| crystal | symmetry | case | measured | method | remark | result |
|---|---|---|---|---|---|---|
| Pd2Au3In8 | Cmmm, no. 65 | (0 1 0)-oriented surface, film thickness 13.0 Å | - | N12 | doubtful | electronic DOS in a window of about ±0.2 eV centered on the Fermi energy 0.407 states/eV per atom |
| stannite copper cadmium tin selenide | - | - | band gap 0.9 eV | rev-vdW-DF2 | - | calculated largest spacing between adjacent energy levels near the Fermi level 0.677 eV; calculated HOMO-LUMO gap 0.000 eV |
| ordered Mg0.4Zn0.6Se | I-4m2, no. 119 | - | - | r2SCAN meta-GGA | - | volume 24 Å³ per atom |
| cesium sodium yttrium chloride | Fm-3m, no. 225 | - | formation enthalpy -2400 kJ/mol (ideal cryolite (elpasolite), cubic, single crystal, 298 K, solution calorimetry with thermochemical cycle) | SevenNet-0 (machine-learned potential) | - | E_form -2.2 eV per atom |
| Mn2Au3Al | P4mm, no. 99 | - | - | MS-PBEl | - | electronic DOS in a window of about ±0.2 eV centered on the Fermi energy 0.290 states/eV per atom; spin polarization around the Fermi energy -5.52 %; max. atomic spin moment ms 4.139 Bohr magnetons |
| KCuH2 | C2/m | (110) surface, 12.5 Å film | - | PBEsol+D3(BJ) | - | calculated electronic band gap 1.5 eV |
| Co3Ni | Pmmn, no. 59 | - | - | HSE12s | doubtful: the cells may be in different spin or electronic states, so their differences needn't come from the stated change | magnetic moment 1.8 μB/atom |
| Ti2Pt3 | Cmcm | (001) surface, 4.6 Å film | - | PET-MAD-S 1.6 (machine-learned potential) | - | surface formation energy 1.5 J m-2 |